Computed values

| compound | symmetry | case | measured | method | remark | result |
|---|---|---|---|---|---|---|
| LaYAl2O6 | P4/mmm | - | - | PBE | doubtful | hole effective mass (harmonic mean over directions) 0.868 m_0 |
| CdZnO2 | R3m | - | - | r2SCAN | - | volume 14 A^3/atom |
| Ni5Ge3 | C2/c | pressure: 15 GPa | - | PW91 | - | theoretical band gap 0.0 eV |
| Cu3Sn | P63/mmc | uniaxial [1-100] strain of +3%, laterally clamped | - | PBEsol | doubtful: the k-mesh, or the interpolation on it, may be too coarse; without LO-TO splitting | highest-frequency Γ mode without LO–TO splitting 219 cm-1 |
| Au4In7Sb | Amm2 | -1.5% uniaxial deformation along [010] | - | vdW-DF2 | doubtful | electronic density of states near the Fermi level (within about 0.4 eV) 0.318 states/eV per atom |
| Ga2PAs | P3m1 | same cell size and shape as In2PAs | - | GFN1-xTB (tight binding) | - | frequency of the lowest Γ-point optical mode (negative values denote imaginary frequencies) 66.08 cm-1 |
| HfSi3C4 | P3m1 | - | - | PET-OMAD-S (machine-learned potential) | - | frequency of the lowest Γ-point optical mode (negative values denote imaginary frequencies) -53.12 cm-1 |
| TiSn2S6 | - | sheet, +1.5% biaxial strain in its plane | - | r2SCAN+rVV10 | - | E_vac − E_VBM 6.8 eV |
| PtNiAgCu5 | Pmm2 | +0.75% uniaxial deformation along [001] | - | EAM (force field) | - | elastic strain energy 0.128 meV atom⁻¹; uniaxial stress (+ tensile, − compressive) 0.432 GPa |
| Nb2Cu3Ag | R-3m | - | - | PET-OMat-S (machine-learned potential) | - | frequency of the lowest Γ-point optical mode (negative values denote imaginary frequencies) 80.24 cm-1 |
| BaMoP2O8 | P-3m1 | - | BaMoP2O8 (C2/m): volume 14.06 Å³/atom (diffraction) | PET-OMat-S (machine-learned potential) | - | volume 15 A^3/atom |
| Sb2Se3 | Pnma | - | a = 11.68, b = 3.98, c = 11.58 Å (diffraction, on the paper's own axes), density 5.88 g/cm³ (antimonselite) | PBE+D3(BJ) | - | a 11.68 Å; b 3.990 Å; unit-cell edge length c 11.31 Å; density 6.056 g/cm^3; mean nearest-neighbour distance 2.692 Å; shortest Sb–neighbor distance in the first coordination shell 2.641 Å |
| MoNi | P4/mmm | - | - | PBEsol | - | net magnetization 0.0 μ_B/atom |
| Cd2SeTe | Cm | ε_biax = +1% in the (001) plane | - | PBEsol | - | CBM effective mass 0.05 m_0 |
| Ge2SiN4 | R3m | +1.5% biaxial (0001) strain at constant perpendicular cell length | - | PBE | - | mean nearest-neighbour distance 1.900 Å; shortest Si–neighbor distance in the first coordination shell 1.805 Å; longest Si–neighbour distance in the first coordination sphere 1.975 Å |
| SnSi2O6 | C2 | - | - | PBEsol | - | theoretical band gap 3.3 eV |